Calculated properties

At the GGA-PBEsol level, Zn(Sn)× in Sn₂Zn₃CdO₈ in R3̄m, #166 (calculated in a cell of 28 atoms) shows a calculated widest gap near the Fermi level of 0.739 eV and a calculated gap between filled and empty levels of 0.000 eV. At the HSE level, Sb(Ca) in Ca₂LiNa₃N₂I₂ in Fmmm, #69 (1 out of 6) shows a calculated widest gap near the Fermi level of 1.179 eV, a calculated gap between filled and empty levels of 1.179 eV, a net spin moment of the cell of 1 μB and a largest spin moment on one atom of 0.216 μB. At the HSE level, Hg(Sb) (next to 6 Te) in GeSb₄STe₆ in P3̄m1, #164 (1 out of 16) shows a calculated widest gap near the Fermi level of 0.506 eV and a calculated gap between filled and empty levels of 0.000 eV. At the Hartree-Fock level, tetradymite-type Bi₂Te₂Se in R3̄m, #166 shows a calculated widest gap near the Fermi level of 5.457 eV and a calculated gap between filled and empty levels of 5.457 eV. In experiments on it, the band gap is 0.3 eV. At the SCAN+rVV10 level, Na(Mg) in HgMg₃S₄ in P4̄3m, #215 (1 out of 12) shows a calculated widest gap near the Fermi level of 2.177 eV and a calculated gap between filled and empty levels of 0.000 eV. At the HSE level, a neutral Ga-on-P antisite (site 1 of 4) in GaAl5P4As2 in P3m1 (36-atom cell) (remark: doubtful: the moment doesn't fit the electron count, so bands are partly filled on this k-mesh) shows a calculated widest gap near the Fermi level of 0.704 eV, a calculated gap between filled and empty levels of 0.000 eV, a net spin moment of the cell of 1 μB and a largest spin moment on one atom of 0.167 μB. At the r2SCAN+rVV10 level, Sn₂Ti₂S₅Se₃ in Cm, #8 shows a calculated widest gap near the Fermi level of 0.237 eV and a calculated gap between filled and empty levels of 0.237 eV. According to GGA-PBEsol, CuK₂RbCs₂Sb₂ in R3̄m, #166 has a calculated widest gap near the Fermi level of 1.087 eV and a calculated gap between filled and empty levels of 1.087 eV. According to BLYP+D3, Zn(Cu) in CuLa₃GeS₇ in P6₃, #173 (1 out of 4) has a calculated widest gap near the Fermi level of 1.883 eV and a calculated gap between filled and empty levels of 0.000 eV. Measurements on undoped CuLa3GeS7 (P63) find a band gap of 2.57 eV. At the HSE level, Na(Li) in NbSr₃LiO₆ in R3̄c, #167 (1 out of 4) shows a calculated widest gap near the Fermi level of 4.900 eV and a calculated gap between filled and empty levels of 4.900 eV. According to DD-r2SCANH, orthorhombic SiSe₂ has a calculated widest gap near the Fermi level of 3.345 eV and a calculated gap between filled and empty levels of 3.345 eV. In experiments on SiSe2 (phase not stated), the band gap is 2.4 eV. According to r²SCAN, V(Rb)× in PbRb₂Te₂ in Ibam, #72 (calculated in a cell of 30 atoms) has a calculated widest gap near the Fermi level of 1.663 eV and a calculated gap between filled and empty levels of 0.068 eV. According to rev-vdW-DF2, V(Te)× in Mo₂SSe₂Te in P3m1, #156 (calculated in a cell of 24 atoms) has a calculated widest gap near the Fermi level of 0.389 eV and a calculated gap between filled and empty levels of 0.389 eV. At the r²SCAN level, Ti(Bi) (site 1 of 2) in Bi₂Sr₂O₇ in Imma, #74 (1 out of 8) shows a calculated widest gap near the Fermi level of 0.905 eV and a calculated gap between filled and empty levels of 0.905 eV. According to HSE, F substituting for O (site 1 of 4) in Sc2PbZrO6 in Pmn21 (1 in 24) has a calculated widest gap near the Fermi level of 2.866 eV, a calculated gap between filled and empty levels of 1.360 eV, a net spin moment of the cell of 1 μB and a largest spin moment on one atom of 0.216 μB. According to DD-r2SCANH, Ca(Cd) in chalcopyrite CdGeP₂ (1 out of 8) has a calculated widest gap near the Fermi level of 1.627 eV and a calculated gap between filled and empty levels of 1.627 eV. In experiments on undoped CdGeP2 (I-42d), the band gap is 1.8 eV. According to PBEsol+D3, Zn substituting for Cd (next to 4 Te) in PbCd2STe2 in P3m1 (1 in 8) has a calculated widest gap near the Fermi level of 0.865 eV and a calculated gap between filled and empty levels of 0.865 eV. At the DD-r2SCANH level, YCd2SbO6 in R3 shows a calculated widest gap near the Fermi level of 4.520 eV and a calculated gap between filled and empty levels of 4.520 eV. At the HSE level, Sn(In) (site 5 of 5) in AlIn₅As₆ in Pm, #6 (1 out of 10) shows a calculated widest gap near the Fermi level of 0.387 eV and a calculated gap between filled and empty levels of 0.000 eV. At the HSE level, Mg(Si) (site 2 of 3) in orthorhombic BaSi₂ in Pnma, #62 (1 out of 16) shows a calculated widest gap near the Fermi level of 0.813 eV and a calculated gap between filled and empty levels of 0.813 eV. Measurements on undoped BaSi2 (orthorhombic BaSi2 type, Pnma) find a band gap of 1.3 eV (300 K, indirect). According to HSE, V(As)× (site 1 of 7) in AlGa₅InAs₇ in R3m, #160 (calculated in a cell of 42 atoms) has a calculated widest gap near the Fermi level of 0.231 eV and a calculated gap between filled and empty levels of 0.000 eV. According to GW (G0W0 from HSE06), Si(N) (next to 1 Al, 2 Ga and 1 In) in AlGaInN₃ in Cc, #9 (4.17% Si substitution) has a calculated widest gap near the Fermi level of 1.212 eV and a calculated gap between filled and empty levels of 1.212 eV. According to HSE, Sb(Hf) in c-Hf₃N₄ (1 out of 12) has a calculated widest gap near the Fermi level of 0.685 eV and a calculated gap between filled and empty levels of 0.000 eV. Experiment gives undoped Hf3N4 (cubic Th3P4 type, I-43d) a band gap of 1.8 eV (nearly direct; spectroscopy combined with theory, soft X-ray spectroscopy). At the HSEsol level, Hf substituting for In (site 2 of 4) in In4AlAs3Sb2 in P1 (1 in 12) shows a calculated widest gap near the Fermi level of 0.579 eV and a calculated gap between filled and empty levels of 0.000 eV.